Simulation summary

With r²SCAN, we obtain for hexagonal Zr3RhCu2Al3 [P-62m, #189] an e-ph resistivity at 300 K (I ∥ ab) of 76.74 μΩ·cm, a ρc (phonon-limited, 300 K) of 38.44 μΩ·cm, an electron-phonon coupling constant λ of 0.453 and a conduction-electron mean free path at 300 K of 3.408 nm.
With GGA-PBEsol, we obtain for Ta3W5 [P4/mmm] an e-ph resistivity at 300 K (I ∥ ab) of 4.221 μΩ·cm, a ρc (phonon-limited, 300 K) of 6.434 μΩ·cm, an electron-phonon coupling constant λ of 0.206 and a conduction-electron mean free path at 300 K of 20.71 nm.
Calculations on rhombohedral Zr2CO [R-3m, #166] (+0.5% [0001] uniaxial strain) with GGA-PBEsol yield an e-ph resistivity at 300 K (I ∥ ab) of 11.81 μΩ·cm, a ρc (phonon-limited, 300 K) of 32.46 μΩ·cm, an electron-phonon coupling constant λ of 0.450 and a conduction-electron mean free path at 300 K of 7.988 nm.
With r²SCAN, we obtain for trigonal TiMoP2 [P-3m1, #164] (remark: doubtful) an e-ph resistivity at 300 K (I ∥ ab) of 42.01 μΩ·cm, a ρc (phonon-limited, 300 K) of 51.07 μΩ·cm, an electron-phonon coupling constant λ of 0.515 and a conduction-electron mean free path at 300 K of 4.468 nm.
With r²SCAN, we obtain for tetragonal NiRh2Zn3 [P4/mmm, #123] (lattice fixed to that of NiAu2Zn3) an e-ph resistivity at 300 K (I ∥ ab) of 9.098 μΩ·cm, a ρc (phonon-limited, 300 K) of 12.41 μΩ·cm, an electron-phonon coupling constant λ of 0.186 and a conduction-electron mean free path at 300 K of 13.11 nm.
With r²SCAN, we obtain for tetragonal CaCu2GaAl [I-4m2, #119] an e-ph resistivity at 300 K (I ∥ ab) of 8.930 μΩ·cm, a ρc (phonon-limited, 300 K) of 14.05 μΩ·cm, an electron-phonon coupling constant λ of 0.397 and a conduction-electron mean free path at 300 K of 9.917 nm.
With r²SCAN, we obtain for rhombohedral CaScSe2 [R-3m, #166] an e-ph resistivity at 300 K (I ∥ ab) of 28.14 μΩ·cm, a ρc (phonon-limited, 300 K) of 40.15 μΩ·cm, an electron-phonon coupling constant λ of 0.322 and a conduction-electron mean free path at 300 K of 5.742 nm.
Calculations on hexagonal WV3C4 [P-6m2, #187] (lattice fixed to that of WMo3C4) with GGA-PBEsol (remark: doubtful) yield an e-ph resistivity at 300 K (I ∥ ab) of 78.31 μΩ·cm, a ρc (phonon-limited, 300 K) of 97.47 μΩ·cm, an electron-phonon coupling constant λ of 1.411 and a conduction-electron mean free path at 300 K of 1.003 nm.
Calculations on tetragonal AuIn2 [I4/mcm, #140] with r²SCAN yield an e-ph resistivity at 300 K (I ∥ ab) of 16.32 μΩ·cm, a ρc (phonon-limited, 300 K) of 20.63 μΩ·cm, an electron-phonon coupling constant λ of 0.780 and a conduction-electron mean free path at 300 K of 7.303 nm. In experiments on AuIn2 (Fm-3m), the resistivity is 8 μΩ cm (295 K, quoted from Jan et al.).
With r²SCAN, we obtain for tetragonal Mg3Au2Ag [P4/mmm, #123] (lattice fixed to that of Mg3Ir2Ag) an e-ph resistivity at 300 K (I ∥ ab) of 3.742 μΩ·cm, a ρc (phonon-limited, 300 K) of 4.066 μΩ·cm, an electron-phonon coupling constant λ of 0.225 and a conduction-electron mean free path at 300 K of 26.48 nm.
With r²SCAN, we obtain for trigonal Cu3Rh2Pt [P3m1, #156] an e-ph resistivity at 300 K (I ∥ ab) of 15.86 μΩ·cm, a ρc (phonon-limited, 300 K) of 22.84 μΩ·cm, an electron-phonon coupling constant λ of 0.454 and a conduction-electron mean free path at 300 K of 4.614 nm.
With r²SCAN, we obtain for hexagonal ScAg5 [P-62m, #189] an e-ph resistivity at 300 K (I ∥ ab) of 19.99 μΩ·cm, a ρc (phonon-limited, 300 K) of 11.81 μΩ·cm, an electron-phonon coupling constant λ of 0.359 and a conduction-electron mean free path at 300 K of 9.283 nm.